BeBrCl (space group Ima2) by HSE06 → calculated Eg^dir 7.10 eV, calculated band gap including spin-orbit coupling 7.02 eV
La₂AuAlSe₅ (space group Cmc2₁, No. 36) by HSE06 → calculated Eg^dir 1.84 eV, calculated band gap including spin-orbit coupling 1.75 eV, calculated minimum vertical band gap in the presence of SOC 1.76 eV
cadmium metagermanate (CdGeO₃) (space group C2/c, No. 15) by r2SCAN → calculated Eg^dir 2.32 eV
Zn(H₂PO₄)₂·2H₂O (space group P2₁/c, No. 14) by HSE06 → calculated Eg^dir 7.09 eV, calculated band gap including spin-orbit coupling 7.04 eV
C₈H₁₂MnN₂O₄S (space group Pmc2₁, No. 26) by r2SCAN+rVV10 → calculated Eg^dir 2.98 eV
NaGd(NH₂)₄ (space group C2/c, No. 15) by r2SCAN → calculated Eg^dir 3.47 eV
lithium platinate (Li₂PtO₃) (space group C2/m, No. 12) by HSE06 → calculated Eg^dir 3.81 eV, calculated band gap including spin-orbit coupling 3.72 eV, calculated minimum vertical band gap in the presence of SOC 3.78 eV [expt.: band gap 2.3 eV (UV-visible reflectance)]
K₂Ga₂As₃ (space group P2₁/c, No. 14) by r2SCAN+rVV10 → calculated Eg^dir 1.64 eV
KRhZnH₆ (space group P312, No. 149) by r2SCAN → calculated Eg^dir 3.05 eV
Cs₂GeSe₄ (space group C2/m, No. 12) by HSE06 → calculated Eg^dir 2.66 eV, calculated band gap including spin-orbit coupling 2.54 eV
Bi₂Ti₃(PO₄)₆ (space group R3, No. 146) by HSE06 → calculated Eg^dir 4.12 eV, calculated band gap including spin-orbit coupling 4.02 eV, calculated minimum vertical band gap in the presence of SOC 4.08 eV
Cs₂CdSnO₄ (space group I4̄, No. 82) by HSE06 → calculated Eg^dir 3.38 eV, calculated band gap including spin-orbit coupling 3.38 eV, calculated minimum vertical band gap in the presence of SOC 3.38 eV
Na2TlSbCl6 (space group R3) by HSE06 → calculated Eg^dir 4.17 eV, calculated band gap including spin-orbit coupling 3.71 eV, calculated minimum vertical band gap in the presence of SOC 3.75 eV
K₂Fe(HPO₄)(H₂PO₄)F₂ (space group P2₁, No. 4) by HSE06 → calculated Eg^dir 4.36 eV
KYGeSe₃ (space group P2₁/m, No. 11) by HSE06 → calculated Eg^dir 1.58 eV, calculated band gap including spin-orbit coupling 1.48 eV
BiFeO(AsO₄) (space group P1̄, No. 2) by HSE06 → calculated Eg^dir 2.75 eV, calculated band gap including spin-orbit coupling 2.49 eV
Li2CuSiO4 (space group I-42m) by HSE06 → calculated Eg^dir 3.62 eV
C₁₅H₁₃ClNO₂PSe (space group P1̄, No. 2) by HSE06 → calculated Eg^dir 3.83 eV, calculated band gap including spin-orbit coupling 3.80 eV
Rb₂PbGeBr₆ (space group P2₁/c, No. 14) by r2SCAN+rVV10 → calculated Eg^dir 1.80 eV, calculated band gap including spin-orbit coupling 1.20 eV
Ba5SrTe6 (space group C2/m) by HSE06 → calculated Eg^dir 2.73 eV, calculated band gap including spin-orbit coupling 2.02 eV, calculated minimum vertical band gap in the presence of SOC 2.47 eV
Pb3MnCl8 (space group C222) by HSE06 → calculated Eg^dir 3.60 eV, calculated band gap including spin-orbit coupling 2.72 eV
InVSbF₆ (space group P3, No. 143) by HSE06 → calculated Eg^dir 2.85 eV, calculated band gap including spin-orbit coupling 2.57 eV
Ba₂InTiTe₅ (space group Cmc2₁, No. 36) by HSE06 → calculated Eg^dir 1.42 eV, calculated band gap including spin-orbit coupling 1.41 eV
RbSmGeS₄ (space group P2₁/m, No. 11) by HSE06 (remark: 4f levels left out) → calculated Eg^dir 3.30 eV